First-principles data

Ba₃In₂O₆ (space group I4/mmm), -1% isotropic strain within the (110) plane by r2SCAN meta-GGA → volume 17 Å³ per atom; vs lab value: unstrained Ba3In2O6 (I4/mmm): volume = 17.33 Å³/atom (diffraction)
SrCaPtAl (space group R3m) by SevenNet-l3i5 (machine-learned potential) → volume 32 Å³ per atom
HgInI (space group F-43m) by r2SCAN meta-GGA → volume 41 Å³ per atom
RuCu₃Al₂ (space group Cmmm) by DFT (PBEsol) → volume 13 Å³ per atom
Pb2SnS3 (space group P21/m) by DFT-LDA → volume 24 Å³ per atom
Ti2Te (space group P63/mmc) by HSE06 hybrid DFT → volume 20 Å³ per atom
Lu2CS (space group P63/mmc) by mBEEF → volume 17 Å³ per atom
CsRbLi₂Hg₂S₄ (space group Cmm2) by r2SCAN meta-GGA → volume 27 Å³ per atom